DFT results

triclinic C40H24S2 (space group P-1), at 2 GPa
functional: SCC-DFTB+LJ (tight binding)
remark: doubtful
hole mass (harmonic mean over directions): 3.687 m_e

orthorhombic Ag1 In1 Li1 Ta1 Te4 (space group P222)
functional: hybrid DFT (HSE06)
density of states within about 0.2 eV of the Fermi level: 0.186 states/eV per atom

C6H8Br4Hg2N2 (space group P-1), on the lattice of C6H8Cl4Hg2N2
functional: optB88-vdW
remark: doubtful
hole mass (harmonic mean over directions): 1.376 m_e

monoclinic Bi1 Ge1 Sb1 Te4 (space group Cm), -2.4% biaxial strain in the (100) plane
functional: rev-vdW-DF2
energy relative to the unstrained cell: 9.036 meV/atom
mean in-plane stress, positive in tension: -1.831 GPa

rhombohedral La4 Se3 (space group R-3m)
functional: r²SCAN+rVV10
density: 6.050 g/cm³
mean distance to the nearest neighbour: 3.021 Å
lattice constant a: 4.241 Å
lattice constant c: 41.89 Å
mean distance from the La site to its first shell of neighbours: 3.031 Å

rhombohedral Hg3 Mg1 S1 Te3 (space group R3m)
functional: PET-OMat-S (machine-learned potential)
volume: 34 Å³ per atom

tetragonal Al1 Co4 Ga1 Ti2 (space group P4/mmm)
functional: DFT (PBEsol)
volume: 12 Å³ per atom

orthorhombic Ag8 Ti5 V1 (space group Cmmm), -1.2% biaxial strain in the (001) plane
functional: DFT (PBEsol)
remark: not the ground state
longest distance from Ti to its first shell of neighbours: 3.268 Å
strain normal to the (001) plane: 0.712 %

tetragonal Al5 Co4 Mo1 (space group P4/mmm), -2.4% biaxial strain in the (001) plane
functional: DFT (r2SCAN)
strain normal to the (001) plane: 3.924 %

trigonal Al2 Fe9 Pt1 (space group P-3m1)
functional: PET-OMat-S (machine-learned potential)
shear modulus (Hill average): 36.71 GPa
Young's modulus (Hill average): 101.3 GPa
elastic constant C11: 240.7 GPa
elastic constant C12: 110.6 GPa
elastic constant C13: 77.42 GPa
elastic constant C33: 259.8 GPa

D022 NbAl3 (space group I4/mmm), +0.75% shear strain between [100] and [001]
functional: rev-vdW-DF2
density of states within about 0.2 eV of the Fermi level: 0.163 states/eV per atom
mean Fermi velocity: 2.881 10⁵ m/s
energy relative to the unstrained cell: 0.286 meV/atom
shear stress: 0.762 GPa

rhombohedral Co2 Hg1 Rh1 Sc4 (space group R-3m), +2.4% biaxial strain in the (0001) plane
functional: DFT (PBEsol)
net moment: 0.1 μB per atom

tetragonal Mn3 Si4 (space group I4/mmm), spins alternating (100) planes
functional: DFT (PBEsol)
density of states within about 0.4 eV of the Fermi level: 0.625 states/eV per atom
energy relative to the ferromagnetic start: 0.65 meV per Mn atom

monoclinic Cl2 Co1 F2 Na2 (space group C2/m), spins parallel
functional: DFT (PBEsol)
net moment: 0.4 μB per atom

cubic Lu4 N1 O3 (space group Pm-3m)
functional: r²SCAN+rVV10
density of states within about 0.2 eV of the Fermi level: 0.294 states/eV per atom

orthorhombic Ag2 Cu4 Pt1 (space group Imm2)
functional: SOGGA
theoretical band gap: 0.0 eV

MgHgZn3Se5 (space group Imm2)
functional: rSCAN
remark: doubtful: it includes the strain energy of another functional's geometry
energy of formation: -0.8 eV per atom

monoclinic C2 Fe1 P2 Ru3 Sc2 (space group Cm), +0.8% biaxial strain in the (100) plane
functional: DFT (r2SCAN)
lattice constant a: 10.88 Å
lattice constant b: 3.596 Å
lattice constant c: 6.821 Å
density: 6.655 g/cm³
mean distance to the nearest neighbour: 2.040 Å
shortest distance from Sc to its first shell of neighbours: 2.478 Å

trigonal Ge3 S1 Se2 Te3 (space group P3m1)
functional: DFT-LDA
volume: 23 Å³ per atom

rhombohedral O3 Sr1 Ti1 (space group R-3c)
functional: DFT (PBEsol)
volume: 12 Å³ per atom
lab value: O3 Sr1 Ti1 (Pm-3m): volume = 11.91 Å³/atom (diffraction)

monoclinic In1 S2 Sb3 Te4 (space group Pm), +1% biaxial strain in the (001) plane
functional: evGW@r²SCAN
theoretical smallest direct gap: 1.039 eV

orthorhombic Au1 Fe1 Pd4 (space group Pmmm), spins 90° spiral
functional: DFT (PBEsol)
mean distance to the nearest neighbour: 2.670 Å

triclinic C14H12O8S4 (space group P-1), +0.5% uniaxial strain along [001]
functional: r²SCAN+D3(BJ)
volume: 11 Å³ per atom
lab value: unstrained C14H12O8S4 (P-1): volume = 11.43 Å³/atom (100 K, diffraction)

NaBa2O6At (space group Fm-3m)
functional: mBJ
remark: doubtful
hole mass (harmonic mean over directions): 2.273 m_e